First-principles data

Calculations on Mn2Fe5Pd3 (P2/m) with optB86b-vdW (remark: doubtful) yield a density of states within about 0.2 eV of the Fermi level of 0.949 states/eV per atom, a spin polarisation near the Fermi level of -3.87 % and a largest spin moment on one atom of 2.773 μB.

With r2SCAN+SOC, we obtain for Zr2W2N3 (C2/m) (+1.6% uniaxial strain along [100]) a density of states within about 0.2 eV of the Fermi level of 0.244 states/eV per atom.

With GGA-PBEsol, we obtain for Cu5Zn2Ga (I4/mmm) (+3.6% uniaxial strain along [110]) a density of states within about 0.2 eV of the Fermi level of 0.271 states/eV per atom, an energy relative to the unstrained cell of 2.329 meV/atom and a uniaxial stress, positive in tension of 1.674 GPa.

With GGA-PBEsol, we obtain for TiAl3-type Pd3In (I4/mmm) (+1.5% uniaxial strain along [100]) a density of states within about 0.2 eV of the Fermi level of 0.419 states/eV per atom, a mean Fermi velocity of 6.171 10⁵ m/s, an energy relative to the unstrained cell of 1.042 meV/atom and a uniaxial stress, positive in tension of 1.537 GPa.

Calculations on Ti2V2SiGe (I4mm) with GAM yield a density of states within about 0.2 eV of the Fermi level of 0.532 states/eV per atom.

Calculations on rock-salt YSe (Fm-3m) with AM05 yield a density of states within about 0.2 eV of the Fermi level of 0.511 states/eV per atom and a mean Fermi velocity of 8.229 10⁵ m/s.

Calculations on NbMnFe (Imma) (-1% uniaxial strain along [100]) with SOGGA yield a density of states within about 0.2 eV of the Fermi level of 1.296 states/eV per atom.

With PBEsol+SOC, we obtain for TiTaMn4 (F-43m) a density of states within about 0.2 eV of the Fermi level of 1.341 states/eV per atom, a largest spin moment on one atom of 0.794 μB and a largest orbital moment on one atom, in size of 0.006 μB.

With mBEEF, we obtain for HfTiIr2Co2Ga2 (P-4m2) a density of states within about 0.2 eV of the Fermi level of 0.261 states/eV per atom, a spin polarisation near the Fermi level of 94.37 % and a largest spin moment on one atom of 1.313 μB.

With GGA-PBEsol, we obtain for Ba2IrAu (R3m) (+1.2% biaxial strain in the (0001) plane) (remark: doubtful: the average over energy may be far from the value at the Fermi level itself, and can even change the other way) a density of states within about 0.2 eV of the Fermi level of 0.666 states/eV per atom.

With OFR2, we obtain for MgCrCl6 (R-3) a density of states within about 0.2 eV of the Fermi level of 0.499 states/eV per atom, a spin polarisation near the Fermi level of 99.29 % and a largest spin moment on one atom of 2.325 μB.

With MS-PBEl, we obtain for Hf3Pt2NiAl3 (P-62m) (+2.4% uniaxial strain along [0001], other dimensions held) a density of states within about 0.2 eV of the Fermi level of 0.373 states/eV per atom, an energy relative to the unstrained cell of 5.794 meV/atom and a uniaxial stress, positive in tension of 4.013 GPa.

Calculations on hcp aluminum (-0.8% uniaxial strain along [0001]) with HSE yield a density of states within about 0.2 eV of the Fermi level of 0.363 states/eV per atom and a mean Fermi velocity of 16.96 10⁵ m/s.

With rev-vdW-DF2, we obtain for NbSnPtS6 (P3m1) (at 1 GPa) a density of states within about 0.2 eV of the Fermi level of 0.272 states/eV per atom.

Calculations on LaCuGe (P-6m2) with WC yield a density of states within about 0.2 eV of the Fermi level of 0.688 states/eV per atom and a mean Fermi velocity of 2.539 10⁵ m/s.

Calculations on In3BN2P2 (P3m1) (-3.6% biaxial strain in the (0001) plane) with vdW-DF3-opt1 yield a density of states within about 0.2 eV of the Fermi level of 0.143 states/eV per atom.

With LDA, we obtain for Hf4B3C (Pm-3m) a density of states within about 0.2 eV of the Fermi level of 0.462 states/eV per atom.

With PBEsol+SOC, we obtain for CaNi4Sb2 (R-3m) a density of states within about 0.2 eV of the Fermi level of 0.603 states/eV per atom.

Calculations on Ge4SSeTe2 (Fmm2) with MS-B86bl yield a density of states within about 0.2 eV of the Fermi level of 0.013 states/eV per atom.

Calculations on NbV2Se4Te2 (P3m1) (no spin) with r2SCAN+D3(BJ) yield a density of states within about 0.2 eV of the Fermi level of 1.280 states/eV per atom.

Calculations on Ta2MoS5Se (Cm) (+3% shear strain between [100] and [010]) with rVV10 yield a density of states within about 0.2 eV of the Fermi level of 0.656 states/eV per atom, an energy relative to the unstrained cell of 3.530 meV/atom and a shear stress of 1.900 GPa.

With OFR2, we obtain for MgCrBr6 (R-3) a density of states within about 0.2 eV of the Fermi level of 0.556 states/eV per atom, a spin polarisation near the Fermi level of 82.56 % and a largest spin moment on one atom of 2.620 μB.

Calculations on MoRu2Ni (P4/mmm) (-0.8% uniaxial strain along [100]) with AM05 yield a density of states within about 0.2 eV of the Fermi level of 0.688 states/eV per atom, a mean Fermi velocity of 4.483 10⁵ m/s, an energy relative to the unstrained cell of 0.911 meV/atom and a uniaxial stress, positive in tension of -2.685 GPa.

Calculations on Ba3Al2In4 (C2/m) with HSE yield a density of states within about 0.2 eV of the Fermi level of 0.382 states/eV per atom.

Calculations on Fe3Ga (Immm) with AM05 yield a density of states within about 0.2 eV of the Fermi level of 0.755 states/eV per atom, a mean Fermi velocity of 3.001 10⁵ m/s, a spin polarisation near the Fermi level of -29.46 % and a largest spin moment on one atom of 2.279 μB. In experiments on Fe3Ga (Fm-3m), the ordered moment is 1.5 μB (for Fe, 298 K, site A).

Calculations on Mn4NbPtC2 (Immm) with GGA-PBEsol yield a density of states within about 0.2 eV of the Fermi level of 1.002 states/eV per atom, a spin polarisation near the Fermi level of -5.60 % and a largest spin moment on one atom of 0.332 μB.

Calculations on Ba2Zn2GeSn (P-6m2) (-1.5% uniaxial strain along [0001]) with r²SCAN yield a density of states within about 0.2 eV of the Fermi level of 0.201 states/eV per atom and a uniaxial stress, positive in tension of -0.717 GPa.

Calculations on Pt2ZnGa2 (P-3m1) with GGA-PBEsol yield a density of states within about 0.2 eV of the Fermi level of 0.290 states/eV per atom, a shear modulus (Hill average) of 47.79 GPa, a Young's modulus (Hill average) of 130.2 GPa, an elastic constant C11 of 213.8 GPa, an elastic constant C12 of 118.9 GPa and an elastic constant C13 of 122.2 GPa.

With r²SCAN, we obtain for dizirconium silicide (Zr2Si) (I4/mcm) a density of states within about 0.2 eV of the Fermi level of 0.442 states/eV per atom.

Calculations on TiNb4 (C2/m) (-0.8% uniaxial strain along [100]) with LDA yield a density of states within about 0.2 eV of the Fermi level of 1.521 states/eV per atom.

Calculations on L10 iron platinum (at 2 GPa) with HSE yield a density of states within about 0.2 eV of the Fermi level of 0.352 states/eV per atom, a spin polarisation near the Fermi level of -42.79 % and a largest spin moment on one atom of 3.362 μB. As measured, FePt (P4/mmm) has an ordered moment of 2.8 μB (for Fe, by neutron diffraction, on a bulk sample).

Calculations on Ti3MoCo2Si3 (Amm2) with LDA yield a density of states within about 0.2 eV of the Fermi level of 0.588 states/eV per atom.